Computed values

rhombohedral Ti$_{2}$CN in R$\bar{3}$m, pH: 1; a Pourbaix diagram (r²SCAN, with tabulated energies of ions and oxides); energy above the Pourbaix hull at pH = 1 and E = 0.3 V: 1.71 eV/atom; fraction of atoms, not counting oxygen and hydrogen, that pass into solution or the gas phase at pH 1 and a potential of 0.3 V: 100 %; PBR based on oxygen-containing solid products (pH 1, 0.3 V): 0.0